{"compound": "SnCd2GeAs4", "space_group": "Fmm2, #42", "method": "DFT (PBEsol)", "atomic volume [Å^3/atom]": 26.4}
{"compound": "Ga2P2Se3Te3", "space_group": "P2/m, #10", "method": "HSE06+D3(BJ)", "atomic volume [Å^3/atom]": 22.0}
{"compound": "Sn2HgSr", "space_group": "Cmcm, #63", "method": "PET-MAD-S 1.6 (machine-learned potential)", "atomic volume [Å^3/atom]": 29.9}
{"compound": "Sc4SbTe4", "space_group": "C2/m, #12", "system": "uniaxial strain ε = +1% along [001]", "method": "PET-OMAD-S (machine-learned potential)", "atomic volume [Å^3/atom]": 26.8}
{"compound": "Bi3Se4", "space_group": "R-3m, #166", "system": "uniaxial strain ε = -2% along [0001]", "method": "r²SCAN+D3(BJ)", "atomic volume [Å^3/atom]": 28.8, "measured": "unstrained Bi3Se4 (R-3m): volume = 29.67 Å³/atom (diffraction)"}
{"compound": "GaTlF6", "space_group": "R-3, #148", "method": "r2SCAN meta-GGA", "atomic volume [Å^3/atom]": 13.3}
{"compound": "Sn2Ag6Ca", "space_group": "P4/mmm, #123", "method": "HSE06 hybrid DFT", "atomic volume [Å^3/atom]": 21.8}
{"compound": "Ag6AsPTe8", "space_group": "Pm, #6", "method": "DFT (PBEsol)", "atomic volume [Å^3/atom]": 29.7}